SrPd$_2$Zn$_5$ (Immm) by r2SCAN meta-GGA -> reflectance (λ = 450 nm) 71 %, reflectance (λ = 550 nm) 82 %, reflectance (λ = 633 nm) 83 %, reflectance (λ = 650 nm) 83 %
NiB (P2$_1$2$_1$2$_1$) by r2SCAN meta-GGA -> mean Ni Bader volume 8.9 Å3, mean B Bader volume 6.8 Å3
Tl(HF)2(AsF6)F2 (P21/c) by r2SCAN+rVV10 -> electron effective mass m* 0.74 m0
InGeF$_3$ (Cm) by r2SCAN+rVV10 shifted to the HSE06 gap -> static refractive index n(0) 1.84, ε$_∞$ 3.40, n at 589 nm 1.91, birefringence in the long-wavelength limit 0.091, optical birefringence at 589 nm 0.112, Abbe number V$_d$ 17
V$_2$WIr$_3$ (P4/mmm) by r2SCAN meta-GGA -> shear modulus of elasticity 154 GPa, Young's modulus of elasticity 398 GPa, Poisson ratio (ν) 0.29, density ρ 17 g/cm3, bulk modulus under hydrostatic loading 315 GPa, elastic anisotropy index Aᵁ 0.70
Sc$_8$CSe$_3$S$_4$ (R$\bar{3}$m) by r2SCAN meta-GGA -> C11 183 GPa, C12 54.7 GPa, C13 63.5 GPa, C33 176 GPa, C44 77.2 GPa, C14 -16.8 GPa
GeAsTe$_3$ (P$\bar{3}$1m) by r2SCAN+rVV10 -> energy above the convex hull 15 meV atom⁻¹, atomisation energy per atom 2.94 eV per atom, density ρ 5.78 g/cm3, ΔE$_f$ with SOC -0.014 eV per atom
BaSr$_5$Ag$_6$ (Cmmm) by r2SCAN meta-GGA -> unscreened Drude plasma energy 4.56 eV, position of the lowest plasmon resonance 7.07 eV, solar absorptance α$_s$ (opaque) 41 %, daylight transmittance of a 10 nm film 41 %, hyperbolic spectral bandwidth Δ(ħω) 0.00 eV, ⟨ε$_2$^inter⟩ (800–2500 nm) 5.5
Ho$_3$Cu$_4$Sn$_4$ (C2/m) by r2SCAN meta-GGA -> bulk resistivity times mean free path along the axis where the product is largest 49.1 ×10⁻¹⁶ Ω m²
RbPuF$_6$ (R$\bar{3}$) by r2SCAN meta-GGA -> volume per atom 17.0 A^3/atom
DyNiGe$_2$ (Cmcm) by r2SCAN meta-GGA -> volume per atom 17.4 A^3/atom; vs observed: DyNiGe2 (Immm): volume = 18.22 Å³/atom (293 K, diffraction)
Ca$_2$TiSn$_2$O$_8$ (C2/m) by r2SCAN meta-GGA -> E(VB) − E(VB−1) 0.00 eV
NiCu2 (C2/m) by r2SCAN meta-GGA -> ΔH$_f$ 0.04 eV per atom
Ti2Nb2C3 (C2/m) by r2SCAN meta-GGA -> 3d-projected electron count per Ti site in the occupied bands 2.8, occupied Ti 3d band centre relative to E$_F$ -2.85 eV, 4d-projected electron count per Nb site in the occupied bands 4.0, occupied Nb 4d band centre relative to E$_F$ -3.21 eV, 2p-projected electron count per C site in the occupied bands 3.3, occupied C 2p band centre relative to E$_F$ -3.82 eV
La$_2$SnAs$_4$ (P$\bar{4}$m2) by r2SCAN+rVV10 -> color coordinate L* 68, a* (CIELAB colour) 1, b* -5, metric chroma C*$_{ab}$ 5
BaMg$_2$Zn$_4$Al (R$\bar{3}$m) by r2SCAN meta-GGA -> volume-normalised absorption cross-section of a small spherical particle in water over 400–700 nm 12 μm²/μm³, volume-normalised absorption cross-section of a small spherical particle in water over 700–1350 nm 3.3 μm²/μm³
Ba$_4$SiTeI$_2$ (P2/m) by r2SCAN+rVV10 -> reflectance trough wavelength 480 nm, reflectivity at the dip 19 %
La4C5Cl2 (C2/m) by r2SCAN meta-GGA -> 3p-projected electron count per Cl site in the occupied bands 5.4, occupied Cl 3p band centre relative to E$_F$ -5.78 eV
InSbS$_3$ (C2/m) by r2SCAN+rVV10 -> slope of E$_g$ versus pressure -49.7 meV/GPa, computed hydrostatic deformation potential of the gap (dE_g/dlnV) 1.54 eV, computed direct band gap deformation potential ∂E$_g$,dir/∂ln V 0.33 eV, bulk modulus under hydrostatic loading 31.1 GPa
Ca$_2$Ir$_3$O$_9$ (Im$\bar{3}$) by r2SCAN meta-GGA -> net magnetic moment μ 0.00 μB per atom
Zr$_4$Cu$_2$S (C2/m) by r2SCAN meta-GGA -> volume-normalised absorption cross-section of a small spherical particle in water over 400–700 nm 18 μm²/μm³, volume-normalised absorption cross-section of a small spherical particle in water over 700–1350 nm 5.6 μm²/μm³
Sr2Au4In5 (Immm) by r2SCAN meta-GGA -> minimum Au–In interatomic distance 2.79 Å, minimum Sr–Au interatomic distance 3.14 Å
AgCu7F12 (R-3) by r2SCAN+U -> 4d-projected electron count per Ag site in the occupied bands 10, occupied Ag 4d band centre relative to E$_F$ -2.95 eV, 3d-projected electron count per Cu site in the occupied bands 9.5, occupied Cu 3d band centre relative to E$_F$ -3.46 eV, 2p-projected electron count per F site in the occupied bands 5.7, occupied F 2p band centre relative to E$_F$ -6.10 eV
Cs$_2$GaTiBr$_6$ (Immm) by r2SCAN+U+rVV10 -> energy above the convex hull 54 meV atom⁻¹, density ρ 4.25 g/cm3